First-principles data

According to HSE06+BSE, tribarium tungstate (C2/m, #12) has a binding energy of the lowest Q = 0 exciton of 0.936 eV, an excitation energy of the lowest-lying bright excitonic state of 3.964 eV and a refractive index at 589 nm including excitonic effects of 2.201.
According to MACE-MPA-0 (machine-learned potential), In6P3SbAs2 (Cm, #8) has a formation energy from the elements of -0.20 eV per atom.
At the HSE06 level, nickel tungstate (P2/c, #13) (under biaxial strain of -0.75% in the (010) plane) (remark: not the ground state) shows a maximum atom-resolved spin moment of 1.752 Bohr magnetons, an energy difference ΔE with respect to the unstrained lattice of 1.116 meV atom⁻¹ and a ⟨σ∥⟩ (tension positive) of -2.223 GPa. When unstrained NiWO4 (P2/c) is measured, the ordered moment is 2.25 μB (single crystal, for Ni, single-crystal neutron diffraction).
At the r2SCAN level, pentacopper silicide (P-62m, #189) (uniaxial strain ε = -3% along [11-20]) (remark: without LO-TO splitting) shows an ω_max(Γ) of 296 cm⁻¹.
At the Stillinger-Weber (force field) level, Cd2Zn3Se3Te2 (R3m, #160) (under biaxial strain of +1% in the (11-20) plane) (remark: without LO-TO splitting) shows an ω_max(Γ) of 309 cm⁻¹.
According to PET-OMAD-S (machine-learned potential), La2Pd2Si (Immm, #71) has a bulk elastic modulus of 93 GPa.
At the rVV10 level, SnTiMoS5Se (Cm, #8) shows a bulk elastic modulus of 38 GPa.
At the r2SCAN+D3(BJ) level, Re3S4SeTe (Cm, #8) shows a volume per atom of 19.3 Å^3/atom.
At the PBEsol level, ordered Ga0.4Al0.6P (R3m, #160) shows a volume per atom of 20.3 Å^3/atom.
According to PBEsol, CuAgZnSiSTe3 (P1, #1) (under biaxial strain of +0.8% in the (001) plane) has a volume per atom of 25.2 Å^3/atom.
According to PBEsol, Ta2WMoC2 (Pm, #6) (remark: without LO-TO splitting) has an ω_max(Γ) of 712 cm⁻¹.
At the optB88-vdW level, zinc-blende cadmium telluride (F-43m, #216) (strained +4.5% in shear between [001] and [110]) (remark: doubtful: the differences between the cells may be largely numerical noise or rounding; without LO-TO splitting) shows an ω_max(Γ) of 134 cm⁻¹. In the lab, unstrained CdTe (F-43m) shows a highest zone-centre phonon of 141 cm⁻¹ (Raman scattering).
At the PBEsol level, YZrSn4 (F-43m, #216) shows a volume per atom of 25.2 Å^3/atom.
At the HSE06+D3(BJ) level, GeAsSe (Pnna, #52) (uniaxial strain ε = +1.5% along [010]) shows a calculated minimum direct band gap of 2.454 eV.
At the r2SCAN level, Hf2Nb2VN5 (P3m1, #156) shows a ρ of 10.20 g/cc, a mean nearest-neighbour (NN) spacing of 2.204 Å, a unit-cell edge length a of 2.967 Å, a lattice constant c of 14.17 Å and an average distance from the Hf site to its 6 nearest neighbors of 2.269 Å.
According to r2SCAN, Al6P3As2Sb (P-4m2, #115) has a ρ of 3.217 g/cc, a mean nearest-neighbour (NN) spacing of 2.427 Å, a unit-cell edge length a of 4.001 Å, a lattice constant c of 16.97 Å and an average distance from the Al site to its 4 nearest neighbors of 2.452 Å.
At the r2SCAN+D3(BJ)-ATM level, Al4Se4BrClI2 (P1, #1) shows a volume per atom of 30.6 Å^3/atom.
According to PET-OMat-S (machine-learned potential), 2H-YCuO2 (P63/mmc, #194) (uniaxial strain ε = -0.8% along [0001]) has a volume per atom of 15.5 Å^3/atom.
According to r2SCAN, magnesium cyanamide (P63/mmc, #194) (strained +4.5% in shear between [1-100] and [0001]) (remark: without LO-TO splitting) has an ω_max(Γ) of 2285 cm⁻¹.
According to PET-MAD-S 1.6 (machine-learned potential), Mg4Rh2SnGe (P-6m2, #187) has a G_VRH of 39.69 GPa, a Hill Young's modulus EH of 103.7 GPa, a C11 of 162.2 GPa, a C12 of 99.27 GPa, a C13 of 41.02 GPa and a C33 of 134.8 GPa.
At the PBEsol+DMFT level, gallium vanadate (Cmcm, #63) shows a largest paramagnetic-state d-shell local moment at long times of 0.057 Bohr magnetons and a largest unscreened (instantaneous) d-shell local moment of 1.474 Bohr magnetons.
At the PBEsol level, Sr2BiBr2 (I4/mmm, #139) shows a volume per atom of 34.9 Å^3/atom.
At the PBEsol level, SrCa4Mg (P4/mmm, #123) shows a bulk elastic modulus of 18 GPa.
According to DD-PBE0, LaTiTaO6 (P-31c, #163) (under biaxial strain of -0.5% in the (0001) plane) has a calculated minimum direct band gap of 5.761 eV.
At the PBEsol level, Ti2CuGe (P4/mmm, #123) shows a C13 of 132.7 GPa, a C33 of 203.4 GPa, a C44 of 106.6 GPa, an isotropic Poisson ratio (VRH) of 0.340, a vL (polycrystal) of 5.627 km s⁻¹ and a speed of sound (shear waves, polycrystal) of 2.770 km s⁻¹.
At the PET-OMat-S (machine-learned potential) level, W3Mn (Cmmm) (remark: without LO-TO splitting) shows an ω_max(Γ) of 271 cm⁻¹.
At the PBEsol+D3(BJ) level, Rb4HgP2 (R-3m, #166) shows a formation energy from the elements of -0.42 eV per atom.
At the r2SCAN level, half-Heusler LiAlGe shows a ρ of 3.342 g/cc, a mean nearest-neighbour (NN) spacing of 2.581 Å, a unit-cell edge length a of 5.961 Å and an average distance from the Ge site to its 8 nearest neighbors of 2.581 Å. When it is measured, a = 5.98 Å (cubic, X-ray diffraction).
At the evGW@r2SCAN level, ordered In0.25Ga0.75N (R3m, #160) shows a calculated minimum direct band gap of 1.837 eV. As measured, In0.25Ga0.75N (alloy, P63mc) has a band gap of 2.55 eV (film, 105 nm, 295 K, optical transmission).
According to r2SCAN, ZnHfO3 (Pnma, #62) has a volume per atom of 11.3 Å^3/atom.
At the r2SCAN level, Ag2ZnSiSTe3 (Cm) shows a directional harmonic mean hole mass ⟨1/mh*⟩⁻¹ of 0.521 m_0 and an ω_max(Γ) of the simulation cell of 438.5 cm⁻¹.
According to PBEsol, LaAuNiZn (R3m, #160) has an elastic-constant Debye temperature TD of 220.1 K.